Calculated properties

compound	symmetry	case	functional	remark	result	experimental value
paraelectric cesium dihydrogen phosphate	-	-	LAK	-	longitudinal speed of sound 3.52 km/s; transverse speed of sound 1.80 km/s; Debye temperature 236 K	-
Magnéli phase V5O9	P-1	-	B3LYP	-	volume 10.4 Å³/atom	volume = 10.09 Å³/atom (diffraction)
D022 VPt3	-	-	MACE-MPA-0 (a learned potential that was trained on PBE), at its own relaxed structure and not DFT's	-	energy of formation -0.46 eV/atom	formation enthalpy = -110 kJ/mol (direct synthesis calorimetry at 1473 K)
rock-salt strontium sulfide	Fm-3m	-	B3LYP	-	electronic permittivity 4.09	electronic permittivity = 4.4 (rock-salt)
AgSbO3 (silver antimonate)	Fd-3m	-	PBEsol	-	lattice constant a 10.295 Å	a = 10.27 Å (powder X-ray diffraction)
scheelite calcium tungstate	-	-	PBEsol	-	lattice constant c 11.247 Å	a = 5.24, c = 11.35 Å (scheelite, powder, XRD)
Bi4Ge3O12 (bismuth germanate)	I-43d	-	r²SCAN	-	lattice constant a 10.543 Å	a = 10.52 Å
rock-salt AgBr	Fm-3m	on the r2SCAN structure	mBJ	-	calculated band gap 2.65 eV	band gap = 2.5 eV (powder, UV-vis diffuse reflectance)
InP (indium phosphide)	-	-	SCAN	-	energy of formation -0.33 eV/atom	formation enthalpy = -88.7 kJ/mol (298 K)
KH3Se2O6 (potassium trihydrogen selenite)	Pbcn	-	vdW-DF3-opt2	-	energy of formation -1.13 eV/atom	formation enthalpy = -1329.1 kJ/mol, or -1.1479 eV/atom (polycrystal, 298.15 K, solution calorimetry)
Ba2YInSe5	Cmc2_1	r2SCAN+rVV10 optimized structure	an optimally tuned hybrid with spin-orbit coupling	-	calculated band gap 2.52 eV	band gap = 2.31 eV (powder, diffuse reflectance)
Cs2MgGe3Se8	P2_12_12_1	-	PBE+D3	-	lattice constant a 7.659 Å; lattice constant b 12.551 Å; lattice constant c 17.765 Å	a = 7.663, b = 12.724, c = 17.772 Å (293 K, diffraction, on the paper's own axes)
CaI2 (calcium iodide)	P-3m1	-	rVV10	-	calculated least direct gap 3.80 eV	-
Cu12Sb4S13	I-43m	-	HSE06	-	energy of formation -0.31 eV/atom	formation enthalpy = -929.8 kJ/mol (powder, 298 K, EMF with a Cu+ solid electrolyte)
hexagonal chromium monohydride	-	-	RPBE	-	volume 6.8 Å³/atom	-
TiAu2	I4/mmm	-	r2SCAN+rVV10	-	volume 16.6 Å³/atom	volume = 16.74 Å³/atom (diffraction)
K3Nb2AsSe11	Cc	-	r²SCAN	-	energy of formation -0.86 eV/atom	-
cubic perovskite potassium manganese fluoride	Pm-3m	-	r2SCAN+U	-	isotropic shear modulus 31.5 GPa; isotropic Young's modulus 82.1 GPa; isotropic Poisson's ratio 0.302; elastic constant C11 128 GPa; elastic constant C12 39.6 GPa; elastic constant C13 39.6 GPa	shear modulus = 30.96 GPa (cubic perovskite, 298 K, Hill average of single-crystal elastic constants, ultrasonic pulse), Poisson's ratio = 0.294 (cubic perovskite, 298 K, Hill average of single-crystal elastic constants, ultrasonic pulse), C11 = 114.6 GPa (perovskite, single crystal, 298 K, Brillouin light scattering), C12 = 39.7 GPa (perovskite, 293 K, sound velocity)
Na2In2GeS6	Cc	-	PBE	-	energy of formation -0.76 eV/atom	-
T′-neodymium cuprate	-	-	r2SCAN+rVV10	the highest polar mode's	TO phonon at Γ 516 cm⁻¹	-
wurtzite cadmium selenide	P6_3mc	-	r2SCAN0	-	highest phonon at Γ with LO-TO splitting 211 cm⁻¹	zone-centre LO phonon = 210 cm⁻¹ (bulk, Raman)
magnesium aluminate spinel	-	-	LDA	-	energy of formation -3.35 eV/atom	formation enthalpy = -2300.3 kJ/mol (spinel, 298 K, internally consistent dataset, optimised value)
C	Fd-3m	-	PBE	-	highest phonon at Γ with LO-TO splitting 1290 cm⁻¹	zone-centre LO phonon = 1330 cm⁻¹ (diamond)
langbeinite-type thallium cadmium sulfate	-	-	optB88-vdW	-	energy of formation -1.42 eV/atom	-
RbTbSe2	R-3m	-	MS2	-	lattice constant a 4.213 Å; lattice constant c 23.725 Å	a = 4.22, c = 23.631 Å (153 K, X-ray diffraction)
ZnTe (zinc telluride)	-	-	r²SCAN	-	elastic constant C33 71.9 GPa	-
LiYF4 (yttrium lithium fluoride)	I4_1/a	-	PBE	-	elastic constant C33 150 GPa; elastic constant C44 36.6 GPa; elastic constant C66 24.1 GPa	C33 = 156 GPa (single crystal), C44 = 40.6 GPa (ultrasonic), C66 = 17.7 GPa (tetragonal, single crystal, 298 K)
Li2ZrF6	P-31m	-	r2SCANh	-	energy of formation -3.73 eV/atom	-
tetragonal sodium thiophosphate	-	-	B3LYP	-	calculated band gap 3.80 eV	band gap = 4.05 eV (powder, UV-vis diffuse reflectance)
KH (potassium hydride)	Fm-3m	-	BEEF-vdW	-	lattice constant a 5.756 Å	a = 5.71 Å (powder, 300 K)
Pd(IO3)2 (palladium iodate)	Pbca	r2SCAN+rVV10 optimized structure	LC-ωPBE	-	calculated least direct gap 8.64 eV	-
Rb3Sb2Br9	P-3m1	-	PBE+D3	-	lattice constant a 7.787 Å; lattice constant c 9.652 Å	a = 7.939, c = 9.718 Å (diffraction)